First-principles data

RPBE run on LiBF₄ (Cmcm) (remark: doubtful) finished: hole effective mass (harmonic mean over directions) = 6.768 mₑ
PBE run on Rb₂FBr (P4/mbm), at 8 gigapascals finished: wavenumber of the lowest-lying optical phonon at the Brillouin zone centre (negative if imaginary) = -45.71 cm⁻¹, average ε∞ = 2.800
PBEsol run on MgMnSeTe (Pm), under uniaxial strain of +1% in the [001] direction finished: unit cell dimension a = 6.855 angstrom, b lattice parameter = 3.940 angstrom, unit-cell parameter c = 6.942 angstrom, density = 5.381 g cm⁻³, mean nearest-neighbour (NN) spacing = 2.739 angstrom, smallest first-neighbour distance of tellurium = 2.810 angstrom
r2SCAN run on ordered Mg₀.₇₅Zn₀.₂₅S (C2/m), (010)-plane biaxial strain: -2.4% finished: hole effective mass (harmonic mean over directions) = 0.647 mₑ, total energy per atom referenced to zero strain = 11.82 meV per atom, avg. in-plane stress (+ = tension) = -4.658 GPa
rev-vdW-DF2 run on MoSeTe (Pm), (001)-plane biaxial strain: +0.8% finished: average volume per atom = 23.3 Å^3/atom
PBE run on ZrGe₃O₈ (C222), (001)-plane biaxial strain: +0.5% finished: calculated lowest direct band-gap energy E_dir = 2.273 eV
LDA run on TaV₂W₃ (Cmmm), under uniaxial strain of +1.5% in the [100] direction finished: calculated energy band gap = 0.00 eV
PBE+D4 run on K₂NaGaP₂ (Ibam), under uniaxial strain of -3% in the [010] direction (remark: doubtful) finished: conduction-band effective mass = 0.18 mₑ
PBE run on TaOS (Cmmm), at 6 gigapascals finished: DOS within ~0.2 eV of EF = 0.485 states/eV per atom
LDA run on CoGe₂ (I4/mmm) finished: DOS within ~0.2 eV of EF = 0.584 states/eV per atom, average electron speed at the Fermi level = 4.910 10⁵ m/s
vdW-DF-cx run on ordered Sr₀.₅Ca₀.₅HfO₃ (P4/mmm) (remark: doubtful) finished: hole effective mass (harmonic mean over directions) = 1.250 mₑ
HSE06@PBE run on MoSTe (R3m) finished: calculated energy band gap = 0.75 eV
PBE run on MnFe2Co (R-3m), -2% uniaxial strain along [11-20] (remark: doubtful) finished: average volume per atom = 10.9 Å^3/atom
PBE run on TiCu (R-3m) finished: average volume per atom = 14.6 Å^3/atom; vs measured: TiCu (P4/mmm): volume 14.08 Å³/atom (diffraction)
MACE-MPA-0 (machine-learned potential) run on Bi2TiAlO6 (P4/mmm) finished: wavenumber of the lowest-lying optical phonon at the Brillouin zone centre (negative if imaginary) = -210.0 cm⁻¹
rev-vdW-DF2 run on TiMo2PtTe8 (Pmm2) finished: density = 7.809 g cm⁻³, mean nearest-neighbour (NN) spacing = 2.736 angstrom, unit cell dimension a = 3.616 angstrom, b lattice parameter = 13.93 angstrom, unit-cell parameter c = 6.147 angstrom, Pt-site bond length averaged over the 6 nearest neighbours = 2.750 angstrom